Simulation summary

1. ordered Sc0.5Ga0.5N (Pmc21): DFT-HSE06 calculated lowest direct bandgap 3.73 eV, calculated band gap in the presence of spin-orbit coupling 3.65 eV
2. SnFeAg2S4 (I-42m): DFT-HSE06 calculated lowest direct bandgap 1.71 eV
3. NdSb3Te6 (R-3m): HSE06+D3 (remark: 4f levels left out) calculated lowest direct bandgap 0.84 eV, calculated band gap in the presence of spin-orbit coupling 0.61 eV
4. ordered In0.5Al0.5Sb (P-4m2): DFT-HSE06 calculated lowest direct bandgap 1.27 eV
5. monoclinic NbAlO4: r2SCANh calculated lowest direct bandgap 5.19 eV, mass per unit volume 4.36 g/cm³, energy relative to the most stable decomposition products -28 meV/atom
6. BaTeO3 (P21/m): DFT-HSE06 calculated lowest direct bandgap 3.89 eV, calculated band gap in the presence of spin-orbit coupling 3.89 eV, mass per unit volume 5.50 g/cm³, energy relative to the most stable decomposition products -28 meV/atom [measured: smallest direct gap 3.8 eV (powder, diffuse reflectance), optical gap 3.8 eV (from a Tauc plot for direct transitions, at an unstated temperature, by diffuse reflectance, on a powder)]
7. Zn2SrAs2 (P-3m1): DFT-HSE06 calculated lowest direct bandgap 1.10 eV, calculated band gap in the presence of spin-orbit coupling 0.99 eV, mass per unit volume 5.40 g/cm³, energy relative to the most stable decomposition products -96 meV/atom
8. Sr3P2O2S6 (P-3m1): DFT-HSE06 calculated lowest direct bandgap 2.87 eV, mass per unit volume 3.08 g/cm³, energy relative to the most stable decomposition products 55 meV/atom